First-principles data

Calculations on monoclinic indium gallium nitride InGa3N4 (space group Cm) with GGA-PBEsol yield a lattice parameter a of 12.06 Å, a b-axis lattice constant of 3.266 Å, a lattice parameter c of 5.678 Å, a density ρ of 6.377 g/cc, a nearest-neighbor distance averaged over all atoms of 1.968 Å and a β (conventional cell) of 117.8 degrees.
With HSE06@PBE, we obtain for a sheet of hafnium zirconium sulfide HfZr2S6 a CBM depth below vacuum of 4.82 eV.
With HSE06 hybrid DFT, we obtain for tetragonal zirconium titanate (space group P-4m2) (P = 8 GPa) a calculated electronic band gap of 4.02 eV. When ZrTiO4 (alloy, Pbcn) at ambient pressure is measured, the band gap is 3.65 eV (diffuse reflectance at room temperature).
With rev-vdW-DF2, we obtain for hexagonal tantalum tungsten sulfide TaWS4 (space group P-6m2) a lattice parameter a of 3.245 Å, a lattice parameter c of 12.27 Å, a density ρ of 7.318 g/cc and a nearest-neighbor distance averaged over all atoms of 2.445 Å.
With r2SCAN meta-GGA, we obtain for tetragonal Na1 Sb1 Te2 (space group P4/mmm) an E_f of -0.43 eV atom⁻¹.
With PBE+D3(BJ), we obtain for monoclinic indium monoselenide (+2.25% (010) biaxial strain, out-of-plane dimension fixed) a strain energy Es of 7.710 meV/atom and an average in-plane stress (tensile positive) of 2.020 GPa.
With GGA-PBEsol, we obtain for CsCl-type rhodium aluminide (P = 5 GPa) a DOS within ~0.2 eV of EF of 0.254 states/eV per atom, an average vF of 5.864 10⁵ m/s, an intraband plasma frequency ωp (isotropic average) of 4.968 eV and a ⟨ρλ⟩ (orientational average) of 16.92 10⁻¹⁶ Ω m².
Calculations on Lu4ZrO4Se4 (space group C2/m) with GGA-PBEsol yield a me* of 0.26 mₑ.
With r2SCAN meta-GGA, we obtain for monoclinic Mo1 S2 Se2 W1 (space group Pm) (+3% (001) biaxial strain, out-of-plane dimension fixed) a calculated direct band gap of 1.383 eV. When Mo1 S2 Se2 W1 (alloy, P63/mmc) is measured, the optical gap is 1.74 eV (nanostructure, UV-Vis absorbance).
Calculations on Ta3Mo (space group P4/mmm) (-2.25% biaxial strain in the (001) plane) with GGA-PBEsol yield a DOS within ~0.2 eV of EF of 1.052 states/eV per atom.
Calculations on tetragonal magnesium yttrium germanide MgY2Ge2 (space group P4/mbm) (under biaxial strain of +3% in the (100) plane) with GGA-PBEsol yield a DOS within ~0.2 eV of EF of 0.323 states/eV per atom, a strain energy Es of 17.63 meV/atom and an average in-plane stress (tensile positive) of 4.191 GPa.
Calculations on orthorhombic zirconium titanium oxide ZrTi3O8 (space group C222) ([100]–[010] shear strain: +2.4%) with HSE06 hybrid DFT (remark: doubtful: the cells may differ in a second way, such as a distortion that only some of them made, so their differences needn't come from the stated change) yield a calculated electronic band gap of 3.78 eV.
Calculations on orthorhombic tantala (space group Pmmn) (under biaxial strain of -2.25% in the (100) plane) with GGA-PBE yield a me* of 0.41 mₑ.
With PBEsol+D3(BJ), we obtain for rhombohedral Al2 As1 Sb1 (space group R3m) (under biaxial strain of -2% in the (11-20) plane) a strain energy Es of 8.213 meV/atom and an average in-plane stress (tensile positive) of -2.625 GPa.
Calculations on a sheet of yttrium sesquitelluride with HSE06@PBE yield a calculated direct band gap of 2.749 eV.
Calculations on SiTa (space group I-4m2) with GGA-PBEsol yield a DOS within ~0.2 eV of EF of 0.511 states/eV per atom.
Calculations on monoclinic scandium aluminum nitride ScAl3N4 (space group Cm) with PBE0 yield a calculated direct band gap of 5.793 eV.
With rigid-ion Morse (force field), we obtain for Cu2O (space group Pn-3m) (+2% biaxial strain in the (111) plane) a strain energy Es of 3.595 meV/atom and an average in-plane stress (tensile positive) of 2.390 GPa.
With PET-OMat-S (machine-learned potential), we obtain for trigonal S1 Se1 Zn2 (space group P3m1) (under biaxial strain of +1.5% in the (0001) plane) a mean atomic volume of 22.4 Å³/atom.
With GGA-PBE, we obtain for tetragonal strontium silver indium oxide Sr2AgInO4 (space group P4/mmm) a me* of 0.30 mₑ.
Calculations on SnGe4Si (space group P3m1) (-0.75% biaxial strain in the (11-20) plane) with GGA-PBE yield a lattice parameter a of 4.127 Å, a lattice parameter c of 10.09 Å, a density ρ of 4.850 g/cc, a nearest-neighbor distance averaged over all atoms of 2.483 Å, a smallest first-neighbour distance of germanium of 2.404 Å and a longest Ge–neighbour distance in the first coordination sphere of 2.664 Å.
Calculations on ZrPtSi (space group F-43m) with PET-MAD-S 1.6+D3(BJ) (machine-learned potential) yield a mean atomic volume of 18.8 Å³/atom. In experiments on ZrPtSi (Pnma), the volume is 16.17 Å³/atom (295 K, diffraction).
Calculations on tetragonal strontium calcium hafnium oxide SrCaHf2O6 (space group P4/mmm) with GGA-PBEsol (remark: without LO-TO splitting) yield a top zone-centre optical mode of 821 cm-1.
With PBE+D3(BJ), we obtain for monoclinic S2 Sb6 Se3 Te4 (space group Cm) a lattice parameter a of 21.26 Å, a b-axis lattice constant of 4.105 Å, a lattice parameter c of 9.843 Å, a density ρ of 6.118 g/cc, a nearest-neighbor distance averaged over all atoms of 2.872 Å and a β (conventional cell) of 103.0 degrees.
With GGA-PBEsol, we obtain for PdAuSn8 (space group C222) (-1.5% biaxial strain in the (001) plane) a DOS within ~0.2 eV of EF of 0.365 states/eV per atom and an average in-plane stress (tensile positive) of -2.139 GPa.
Calculations on double perovskite Cs2AgInBr6 (space group Fm-3m) with PBEsol+D3(BJ) yield a calculated electronic band gap of 0.00 eV. When it is measured, the optical gap is 2.36 eV (powder, diffuse reflectance).
Calculations on HfTi5C3N3 (space group Cm) with GFN1-xTB (tight binding) (remark: without LO-TO splitting) yield a top zone-centre optical mode of 651 cm-1.
Calculations on CdZnHf2O6 (space group R3) with MACE-MPA-0 (machine-learned potential) (remark: without LO-TO splitting) yield a top zone-centre optical mode of 622 cm-1.
With PBE+D3(BJ), we obtain for monoclinic antimony sulfide (space group C2/m) (under biaxial strain of -3% in the (001) plane) a longest Sb–neighbour distance in the first coordination sphere of 2.851 Å and a lattice strain perpendicular to the (001) planes of 4.139 %.
With GFN1-xTB (tight binding), we obtain for orthorhombic Al3 As2 P1 (space group Imm2) a mean atomic volume of 21.5 Å³/atom.
Calculations on TaVNb2O10 (space group Cm) (at 5 GPa) with vdW-DF-cx (remark: doubtful: the cells may differ in a second way, such as a distortion that only some of them made, so their differences needn't come from the stated change) yield a me* of 0.90 mₑ.
Calculations on rhombohedral tungsten molybdenum nitride W2MoN3 (space group R3) (under biaxial strain of +1.6% in the (0001) plane) with GGA-PBEsol yield a DOS within ~0.4 eV of EF of 0.680 states/eV per atom, a strain energy Es of 6.169 meV/atom and an average in-plane stress (tensile positive) of 5.637 GPa.